Na2CuAg3Cl6 (space group C2), -1.2% biaxial strain in the (100) plane by GGA-PBEsol → calculated E_g (direct) 1.052 eV
CaZrN2 (space group R-3m), -0.5% biaxial strain in the (0001) plane by HSEsol → calculated E_g (direct) 2.035 eV
ScTaO4 (scandium orthotantalate) (space group I4_1md), using the IrTaO4 cell parameters by HSE06 → calculated E_g (direct) 5.038 eV
CsKNa2Se2 (space group P4mm), on the lattice of CsKNa2S2 by DD-RSH-CAM → calculated E_g (direct) 4.122 eV
MgCu2SnTe3Se (space group Cm) by HSEsol → calculated E_g (direct) 0.952 eV
Al7P2As4Sb (space group R3m) by HSE06 → calculated E_g (direct) 1.531 eV, hole effective mass (harmonic mean over directions) 0.295 m₀
ordered Cs0.5Rb1.5KAs (space group P3m1), under 2 GPa by HSE06 → calculated E_g (direct) 0.900 eV
ordered Sc0.5In0.25Ga0.25N (space group Cmmm), biaxially strained by +3.6% in the (100) plane, cell otherwise fixed by HSE06 → calculated E_g (direct) 0.976 eV
ordered Cd0.75Zn0.25Se (space group P3m1), using the Cd3ZnS4 cell parameters by GW (G₀W₀@HSE06) → calculated E_g (direct) 2.231 eV
TaInSeCl4 (space group C2) by LMBJ → calculated E_g (direct) 1.964 eV
ordered Sc0.4In0.2Al0.4N (space group R-3m), under 8 GPa by HSE06 → calculated E_g (direct) 2.849 eV
MgV2O6 (magnesium metavanadate) (space group C2/m), biaxially strained by +1.6% in the (001) plane, cell otherwise fixed by HSE06 (remark: doubtful: this method may have relaxed the cell to another structure than the given one) → calculated E_g (direct) 4.330 eV
NaAg4Br5 (space group I4/mmm), -1.6% (001) biaxial strain by DD-RSH-CAM → calculated E_g (direct) 4.673 eV
PbCO2Cl (space group C2/m), -2% (010) biaxial strain by MN15 → calculated E_g (direct) 6.113 eV
MgGeN2 (space group R3m), +3% biaxial strain in the (10-10) plane, other dimensions held by r²SCAN → calculated E_g (direct) 0.296 eV; vs measured: MgGeN2 (Pna21): band gap = 4.28 eV (film, optical transmittance)
ordered Cd0.5Mg0.5S (space group Pmn2_1), -1.2% uniaxial deformation along [001] by r2SCAN-L → calculated E_g (direct) 2.302 eV